Within DFT (LDA), CuNa₅N₂ (I4/mmm) (+0.5% [001] uniaxial strain) is found to have an average volume per atom of 21.8 Å³/atom. Within DFT-r2SCAN, Al₃InPSb₃ (R3m) is found to have an average volume per atom of 28.5 Å³/atom. Y2Co4Si3P (P4mm) (+1% uniaxial strain along [110]) was studied in PET-OMat-S (machine-learned potential), where its average volume per atom equals 14.5 Å³/atom. Within DFT-r2SCAN, MnMoAs (P4/nmm) is found to have an average volume per atom of 15.6 Å³/atom. Within SevenNet-0 (machine-learned potential), ZrHfO4 (Pmmm) is found to have an average volume per atom of 13.0 Å³/atom. SnBePb₂Te₄ (P2/m) was studied in DFT-PBEsol, where its average volume per atom equals 29.0 Å³/atom. PbNi₇ (P-6m2) was studied in DFT-PBEsol, where its average volume per atom equals 11.8 Å³/atom. Ti₅Co₄W (P4/mmm) was studied in SevenNet-0 (machine-learned potential), where its average volume per atom equals 13.8 Å³/atom. Within DFT-PBEsol, Bi₄Zn₂CaBa (Imma) is found to have an average volume per atom of 28.2 Å³/atom. Ni₇Co₂Fe₃ (C2) (+1% biaxial strain parallel to (001)) was studied in DFT-PBEsol, where its average volume per atom equals 10.7 Å³/atom. Ru3In2B2 (Cmmm) was studied in TM, where its average volume per atom equals 13.0 Å³/atom. Within DFT-PBEsol, Ga₂Fe₂RhIrHf₂ (P-4m2) is found to have an average volume per atom of 14.3 Å³/atom. Fe₅Mn₂Ti (I4/mmm) (+3% biaxial strain parallel to (001)) was studied in SevenNet-l3i5 (machine-learned potential), where its average volume per atom equals 11.6 Å³/atom. Within DFT-r2SCAN, CuW₂ (P6₃/mmc) is found to have an average volume per atom of 14.5 Å³/atom. Within MACE-MPA-0 (machine-learned potential), HgCd₄S₂Te₃ (Cm) is found to have an average volume per atom of 32.3 Å³/atom. Cd₅S₄Se (R3m) was studied in PET-OMAD-S (machine-learned potential), where its average volume per atom equals 25.4 Å³/atom. TaYMgSrO₆ (F-43m) was studied in DFT-PBEsol, where its average volume per atom equals 12.1 Å³/atom. Within PET-OMAD-S (machine-learned potential), ZnAu₂Ba₂ (C2/m) (-0.8% biaxial strain parallel to (001)) is found to have an average volume per atom of 29.0 Å³/atom. In₂LaNaI₆ (R3) (-4.5% [0001] uniaxial strain) was studied in DFT-PBEsol, where its average volume per atom equals 42.3 Å³/atom. MoF6 (Im-3m) (at 6 GPa) was studied in HSE06+D3, where its average volume per atom equals 14.6 Å³/atom. In experiments on MoF6 (Pnma) at ambient pressure, the volume is 14.16 Å³/atom (diffraction). Zn₂Au₂Sr (P4/nmm) was studied in MACE-MPA-0 (machine-learned potential), where its average volume per atom equals 22.1 Å³/atom. Within r²SCAN+rVV10, SnBrI (Pnma) (+0.5% biaxial strain in the (001) plane) is found to have an average volume per atom of 34.4 Å³/atom. Within DFT-PBEsol, InS (Pnnm) (-3% [100] uniaxial strain) (remark: doubtful: it relaxed to a cell whose proportions differ from the given one's by over 8%) is found to have an average volume per atom of 22.6 Å³/atom. In the lab, unstrained InS (Pnnm) shows a volume of 23.29 Å³/atom (diffraction). Within DFT-PBEsol, MoPt3Cu2 (P4/mmm) (-1% biaxial strain in the (001) plane) is found to have an average volume per atom of 13.7 Å³/atom.